Calculated properties

Within optB88-vdW, trigonal ZnAl2SnO6 (P-3m1, trigonal) (remark: doubtful: it includes the strain energy of another functional's geometry) is found to have a formation energy per atom of -2.31 eV per atom.
BaSrLa2Zn4Si4 (C2/m) was studied in LDA (remark: doubtful: it includes the strain energy of another functional's geometry), where its formation energy per atom equals -0.54 eV per atom.
Lu3ScC2Cl4 (Pm) was studied in r2SCAN+D3(BJ), where its formation energy per atom equals -1.89 eV per atom.
Within WC, cubic TaZr3C4 (Pm-3m, cubic) is found to have a formation energy per atom of -0.89 eV per atom.
Within PBEsol, perite (PbBiO2Cl) is found to have a formation energy per atom of -1.32 eV per atom.
Within SCAN, La3NiAl5 (P-62m) is found to have a formation energy per atom of -0.48 eV per atom.
Within SevenNet-0 (machine-learned potential), Pb2Cd2S3Te (Pm) is found to have a formation energy per atom of -0.49 eV per atom.
tetragonal BaZnSnSi2 (I-4m2, tetragonal) was studied in PBEsol, where its formation energy per atom equals -0.21 eV per atom.
Within SevenNet-0 (machine-learned potential), Sr3BPO3 (P63/mmc) is found to have a formation energy per atom of -2.34 eV per atom.
Within r2SCAN, trigonal In2GaNAs2 (P3m1, trigonal) is found to have a formation energy per atom of -0.18 eV per atom.
orthorhombic BaSrAlGe (Amm2, orthorhombic) was studied in LDA, where its formation energy per atom equals -0.46 eV per atom.
triclinic AlPOTeSe2 (P1, triclinic) was studied in HSE06, where its formation energy per atom equals -0.84 eV per atom.
tetragonal Ti2VSi2 (P4/mbm, tetragonal) was studied in PBEsol, where its formation energy per atom equals -0.77 eV per atom.
Within PET-OMAD-S (machine-learned potential), Cd2MgSeTe2 (Imm2) is found to have a formation energy per atom of -0.61 eV per atom.
Within AM05, monoclinic SrLaI5 (C2/c, monoclinic) is found to have a formation energy per atom of -1.78 eV per atom.
Mg3MoW2Rh6 (Cmmm) was studied in HSE06, where its formation energy per atom equals -0.41 eV per atom.
Within PBEsol, tetragonal Al4NP2As (P-4m2, tetragonal) is found to have a formation energy per atom of -0.57 eV per atom.
Within HSE06, monoclinic Sr2Ca2Pb2P2BiSb (Cm, monoclinic) is found to have a formation energy per atom of -0.73 eV per atom.
Within SevenNet-0 (machine-learned potential), monoclinic BaSrCaTeO6 (Cm, monoclinic) is found to have a formation energy per atom of -2.41 eV per atom.
cubic Sr6SnPbNF (F-43m, cubic) was studied in HSE06, where its formation energy per atom equals -1.21 eV per atom.
orthorhombic La6Cd3In (Pmm2, orthorhombic) was studied in PET-MAD-S 1.6 (machine-learned potential), where its formation energy per atom equals -0.34 eV per atom.
cubic LiZnSn (F-43m, cubic) was studied in TPSS, where its formation energy per atom equals 0.02 eV per atom.
Within RPA@r2SCAN, tetragonal HfPt (P4/nmm, tetragonal) is found to have a formation energy per atom of -0.91 eV per atom. When HfPt (Cmcm) is measured, the formation enthalpy is -226 kJ/mol (experimental value quoted from Gachon et al.).
orthorhombic InGa2As3 (Pmm2, orthorhombic) was studied in PET-MAD-S 1.6 (machine-learned potential), where its formation energy per atom equals -0.41 eV per atom.
rhombohedral Cd3Mg2STe4 (R3m, rhombohedral) was studied in PET-OMAD-S (machine-learned potential), where its formation energy per atom equals -0.60 eV per atom.
rhombohedral In2GaAl2Sb5 (R3m, rhombohedral) was studied in AM05, where its formation energy per atom equals -0.08 eV per atom.
Within HSE06, monoclinic In6Al2N5As3 (Cm, monoclinic) is found to have a formation energy per atom of -0.12 eV per atom.
orthorhombic AlB3N2As2 (Cmm2, orthorhombic) was studied in HSE06, where its formation energy per atom equals 0.04 eV per atom.
Within r2SCAN+D3(BJ), trigonal Mo3S5Se (P3m1, trigonal) is found to have a formation energy per atom of -1.01 eV per atom.
Within r2SCAN, SnGeSi4 (P3m1) is found to have a formation energy per atom of 0.11 eV per atom.
Pt2AgCu5 (P4/mmm) was studied in r2SCAN, where its formation energy per atom equals -0.09 eV per atom.
Within vdW-DF-cx, orthorhombic Zr6Mn2FeRh3 (Cmmm, orthorhombic) (remark: doubtful: it includes the strain energy of another functional's geometry) is found to have a formation energy per atom of -0.51 eV per atom.